Calculated properties

With r²SCAN, we obtain for lithium magnesium vanadium oxide (LiMgVO₄) (Cmcm) a compression modulus of 104 GPa.
Calculations on Li11Mn12(BO3)12 (P1) with r2SCAN+U yield a ρ_calc of 3.31 g/cc and a decomposition energy ΔEd (compound minus competing phases) of 19 meV per atom.
With r²SCAN, we obtain for MnIrO4 (Cmmm) a volume of 10 Å3/atom.
With HSE06, we obtain for NaYBeF6 (P21/m) a theoretical band gap Eg of 9.2 eV.
With r²SCAN, we obtain for a (1 1 1̄) slab of iridium antimonide (IrSb₂) (P2₁/c) an E_surf of 1.3 J/m^2.
With r²SCAN, we obtain for nickel antimonide (Ni₅Sb₂) (C2/m) an enthalpy of formation of -0.1 eV atom⁻¹. Measurements on Ni5Sb2 (β') find a formation enthalpy of -153 kJ/mol.
With r²SCAN, we obtain for LaHgGa intermetallic (P6₃mc) a theoretical band gap Eg of 0.0 eV.
Calculations on SnGe₃Te₄ (Pm3̄m) with r2SCAN+rVV10 yield a volume of 28 Å3/atom.
With HSE06+D3, we obtain for SiSeS (P2₁/c) an enthalpy of formation of -0.6 eV atom⁻¹.
With r²SCAN, we obtain for the (011) surface of La2CuSn6 (Amm2) an E_surf of 0.7 J/m^2.
Calculations on beta-Si₃N₄ with r2SCAN, harmonic yield a softest optical mode frequency at the Γ point (r2SCAN, negative for an unstable mode) of 185 cm⁻¹, a highest optical phonon frequency at the Gamma point calculated with r2SCAN without LO/TO splitting of 1068 cm⁻¹, a softest cell-doubling zone-boundary phonon in r2SCAN (imaginary frequencies given as negative) of 101 cm⁻¹, a max. imag. phonon freq. (r2SCAN, listed as negative, 0 if none) of 0 cm⁻¹, a highest r2SCAN phonon frequency of 1144 cm⁻¹ and a ⟨ωph⟩ (r2SCAN) of 625 cm⁻¹. As measured, it has a highest zone-centre phonon of 1047 cm⁻¹ (Raman).
With r²SCAN, we obtain for a (1 1 0) slab of Ti₅Co intermetallic (Cmcm) (ISPIN = 1) an E_surf of 2.1 J/m^2.